compound	space group	system	method	result	measured
ordered RbTe₀.₇₅Se₀.₂₅	Pm, no. 6	+3% biaxial strain in the (001) plane	DFT-PBEsol	volume 38.1 A^3/atom	-
TiPdNi₄	F-43m, no. 216	+2.4% uniaxial strain along [001], other dimensions held	vdW-DF2	near-Fermi-level density of states (DOS, window half-width ≈ 0.2 eV) 1.198 states/eV per atom; E_strained − E_unstrained 5.111 meV per atom; uniaxial tensile stress (negative in compression) 5.170 GPa	-
C₁₀H₉BrClNO₂	P2₁, no. 4	at 2 GPa	r2SCAN+D3(BJ)	theoretical lowest direct band-gap energy E_dir 4.023 eV	-
Ruddlesden-Popper strontium orthotitanate	I4/mmm, no. 139	-	PBEsol+U	theoretical VBM–CBM gap 2.26 eV	band gap = 3.5 eV (powder, UV-Vis against BaSO4)
Pb3MoO6	C2/m	-3% biaxial strain in the (001) plane, other dimensions held	HSE12s	onset of the high-absorption region (α ≥ 10/μm) 2.829 eV; power reflection coefficient at 589 nm 24.73 %; index of refraction at 589 nm 2.979; extinction coefficient k at 589 nm 0.004; index of refraction at 193 nm 2.107; extinction coefficient k at 193 nm 1.397	-
CuInC₄N₄	P-43m, no. 215	-	v2-sregTM	conduction-band effective mass 2.21 m₀	-
sudovikovite (platinum diselenide)	-	+3.6% shear strain between [1-100] and [11-20]	vdW-DF2	near-Fermi-level density of states (DOS, window half-width ≈ 0.2 eV) 0.090 states/eV per atom; E_strained − E_unstrained 3.479 meV per atom; σ_shear 1.407 GPa	-
CdSnO₂	Pmm2, no. 25	at 8 GPa	rVV10	theoretical lowest direct band-gap energy E_dir 0.614 eV	-